DFT-LDA run on germanium(IV) selenide (GeSe₂), 2D form, 180°-twisted bilayer with Se directly above non-interfacial Se finished: vacuum work function = 5.78 eV
SevenNet-0 (machine-learned potential) run on MgCdO2 in P-4m2 finished: C44 = 45.16 GPa, highest Γ-point phonon frequency of the simulation cell = 468.6 cm⁻¹, ν (Hill average) = 0.366, aggregate compressional wave velocity VP = 5.436 km/s, S-wave velocity of the polycrystalline material = 2.497 km/s, θD from the mean sound velocity = 343.2 K
r2SCAN+rVV10 run on Hf₂CN in C2/m finished: N(E) within ~0.4 eV of EF = 0.214 states/eV per atom
GGA-PBE run on ordered Cd₀.₅Zn₀.₂₅Hg₀.₂₅S₀.₅Se₀.₅ in Pm, 1:1 superlattice finished: average bond length from Hg to its 4 closest atoms = 2.640 angstrom, average bond length from Zn to its 4 closest atoms = 2.464 angstrom
DFT-LDA run on LiBiTiSnO₆ in R3, 1:1 superlattice finished: me* = 0.83 m0
GGA-PBE run on ordered InP₀.₅Sb₀.₂₅As₀.₂₅ in P4̄m2, 1:1 superlattice finished: ΔEf = -0.17 eV/atom
GGA-PBEsol run on NbSiCSn in Pmn21 finished: N(E) within ~0.4 eV of EF = 0.473 states/eV per atom
GGA-PBEsol run on CoAgCu₂ in I4/mmm (remark: not the ground state) finished: atomic volume = 12.5 Å^3/atom
GGA-PBE run on Cs2Sn2IBrCl4 in P4/mmm, 1 + 1 superlattice finished: hole effective mass (harmonic mean over directions) = 0.086 m0
PBE+D3(BJ) run on WSeTe, 2D form, bilayer, parallel stacking, Te above a hollow site finished: theoretical bandgap energy = 0.94 eV
PBE+D3(BJ) run on Na₂BiSbS₃Se in Imm2, 1:1 superlattice finished: theoretical bandgap energy = 0.36 eV
optB88-vdW run on WS2, sheet, two layers, turned 180°, S over a hollow finished: binding energy per unit area between the two layers = 0.391 J m⁻²
GLLB-SC run on ordered Hf₀.₅Zr₀.₅SnS₃Se in P3m1, 1:1 superlattice finished: hole effective mass (harmonic mean over directions) = 0.380 m0
PET-OMat-S (machine-learned potential) run on Li₂TaSbS₆ in R3, 1:1 superlattice finished: atomic volume = 19.9 Å^3/atom
PBE0@PBE run on tungsten(IV) oxide (WO₂), 2D form finished: VBM depth below vacuum = 7.13 eV
PET-OMat-S (machine-learned potential) run on Fe₆NiPt in P4/mmm, 2:2 superlattice (remark: doubtful: it relaxed to a cell whose proportions differ from the given one's by over 8%) finished: ΔEf = -0.02 eV/atom
DFT-LDA run on platinic oxide (PtO₂), 2D form finished: VBM depth below vacuum = 6.99 eV
PBE+D3 run on K₂TlInO₂Se₂ in Pmm2, 1:1 superlattice finished: atomic volume = 27.1 Å^3/atom
GGA-PBEsol run on ordered Cd₀.₂₅Hg₀.₂₅Zn₀.₅S in P3m1, 1:1 superlattice finished: hole effective mass (harmonic mean over directions) = 0.329 m0
HSE06 hybrid DFT run on vanadium(IV) sulfide (VS₂), 2D form finished: maximum spin magnetic moment on a single atom = 1.145 μ_B
GGA-PBEsol run on SiGe in Pmma, 4 + 4 superlattice finished: atomic volume = 21.3 Å^3/atom
GGA-PBEsol run on HCdOCl in P6₃mc finished: lattice parameter along the a axis = 3.659 angstrom, unit-cell parameter c = 10.21 angstrom, ρ_calc = 4.629 g/cm^3, mean nearest-neighbour distance = 1.724 angstrom, average bond length from Cl to its 6 closest atoms = 2.686 angstrom [lab value: a = 3.66, c = 10.27 Å (CdI2 type)]
GGA-PBE run on ZrSnS₂Se₂ in C2, 1:1 superlattice finished: ρ_calc = 3.567 g/cm^3, mean nearest-neighbour distance = 2.470 angstrom, lattice parameter along the a axis = 8.705 angstrom, unit-cell parameter b = 10.54 angstrom, unit-cell parameter c = 6.109 angstrom, β (conventional cell) = 134.2 degrees
PET-OMat-S (machine-learned potential) run on SnCdSeS in R3̄m, 2:2 superlattice finished: B0 = 56 GPa
WC run on Mn2AsP in Pmc21, 3 + 3 superlattice (remark: doubtful: it includes the strain energy of another functional's geometry) finished: ΔEf = -0.49 eV/atom
r2SCAN0 run on ZrSiN₂O in Cc finished: theoretical bandgap energy = 5.73 eV
r2SCAN meta-GGA run on titanium(III) nitride (TiN) in P6₃/mmc finished: atomic volume = 9.5 Å^3/atom [lab value: TiN (Fm-3m): volume = 9.49 Å³/atom (diffraction)]
SevenNet-l3i5 (machine-learned potential) run on TiSiN₂O in Cc finished: atomic volume = 14.4 Å^3/atom
GGA-PBE run on TiWO₄ in Cmmm, 1:1 superlattice finished: N(E) within ~0.4 eV of EF = 0.566 states/eV per atom
GGA-PBEsol run on rock-salt caesium bromide in Fm3̄m finished: static relative permittivity = 5.7 [lab value: CsBr (Pm-3m): static permittivity = 6.66 (290 K)]
SevenNet-0 (machine-learned potential) run on CrFe in P4/mmm, 3:3 superlattice finished: ΔEf = -0.01 eV/atom
mBJ run on ceria (CeO2) in Fm-3m (remark: doubtful) finished: me* = 4.15 m0